Computed values

Zr3Ge3Si6N16 [P1] by GGA-PBEsol (remark: doubtful) => hole effective mass (harmonic mean over directions) 2.425 m_e
Sr2HfO4 [I4/mmm], at the lattice parameters of Sr2TiO4 by GGA-PBEsol => calculated Eg (direct) 3.948 eV
Y3Sc2InN6 [Cm], shear strain of +4.5% between the [100] and [010] directions by GGA-PBEsol => hole effective mass (harmonic mean over directions) 0.660 m_e, strain energy 8.730 meV atom⁻¹, shearing stress (τ) 4.803 GPa
AuPZr2O6 [P4/mmm] by MACE-MPA-0 (machine-learned potential) => wavenumber of the lowest-lying optical phonon at the Brillouin zone centre (negative if imaginary) -417.2 cm^-1
Sb2Te3 [R-3m] by PBE+D3(BJ) => lattice parameter along the a axis 4.275 Å, cell parameter along the c axis 29.85 Å, calculated density 6.604 g cm⁻³, mean nearest-neighbour (NN) spacing 3.034 Å; vs experiment: a = 4.267, c = 30.451 Å (Bi2Te3-type rhombohedral, 300 K, hexagonal setting, neutron powder diffraction), density 6.44 g/cm³ (tetradymite)
4H-ZnS [P63mc], +1.5% biaxial strain in the (0001) plane by GGA-PBEsol => out-of-plane strain normal to (0001) -0.956 %
ScPb2NbO6 [Pmm2], +3% shear strain between [010] and [001] by GGA-PBE => mean nearest-neighbour (NN) spacing 2.044 Å, shortest Nb nearest-neighbour distance 1.810 Å, longest center-to-vertex distance in the Nb coordination polyhedron 2.040 Å
ordered PbZr0.5Ti0.5O3 [Pmm2] by GGA-PBEsol => formation energy from the elements -2.47 eV atom⁻¹
In5AlP6 [Cm] by r²SCAN => hole effective mass (harmonic mean over directions) 0.228 m_e
CuIn2SnO6 [P-6m2], at 10 GPa by GGA-PBEsol => atomic volume 11.9 Å³ per atom
TiCo [P-6m2] by GGA-PBE => atomic volume 13.6 Å³ per atom
BiGe2SbTe5 [P3m1] by r2SCAN+rVV10 => hole effective mass (harmonic mean over directions) 0.089 m_e
TaCrMoC3 [P3m1], +1% (0001) biaxial strain by MACE-MPA-0 (machine-learned potential) => atomic volume 10.2 Å³ per atom
hexagonal La2O3, shear strain of +2.25% between the [1-100] and [11-20] directions by PBE0@PBE => calculated energy gap 6.42 eV; vs experiment: unstrained La2O3 (P-3m1): band gap 6.0 eV (approximate)
Sb [Pm-3m], at 6 GPa by WC => atomic volume 26.6 Å³ per atom; vs experiment: Sb (Pm-3m) at ambient pressure: volume 31.55 Å³/atom (diffraction)
Mg2SO [P4/mmm], -1% (001) biaxial strain by GGA-PBEsol => lattice parameter along the a axis 3.367 Å, cell parameter along the c axis 4.781 Å, calculated density 2.961 g cm⁻³, mean nearest-neighbour (NN) spacing 2.381 Å, shortest S nearest-neighbour distance 2.381 Å, longest center-to-vertex distance in the S coordination polyhedron 2.391 Å
Ba2SnZrO6 [P4/mmm] by GGA-PBEsol (remark: doubtful) => hole effective mass (harmonic mean over directions) 1.334 m_e
ordered CaCl1.5Br0.5 [P3m1] by PBE+D3(BJ) => atomic volume 28.6 Å³ per atom
ordered In0.25Ga0.75N [P-4m2], +2.4% (001) biaxial strain by GGA-PBEsol => wavenumber of the lowest-lying optical phonon at the Brillouin zone centre (negative if imaginary) 111.3 cm^-1
ordered SrHf0.5Ti0.5O3 [P4/mmm], +3% uniaxial strain parallel to [100] by GGA-PBE => hole effective mass (harmonic mean over directions) 1.280 m_e
YPb3 [Pm-3m] by DFT-LDA => atomic volume 26.4 Å³ per atom; vs experiment: volume 28.05 Å³/atom (diffraction)
ordered W0.25Mo0.75 [P2/m] by GGA-PBEsol => D(E) averaged from about 0.2 eV below to about 0.2 eV above EF 0.580 states/eV per atom
Pb2CoZnS4 [P4/mmm] by GGA-PBEsol => formation energy from the elements -0.23 eV atom⁻¹
NaLi2CuHfSe4 [P-42m] by GGA-PBEsol => calculated energy gap 2.17 eV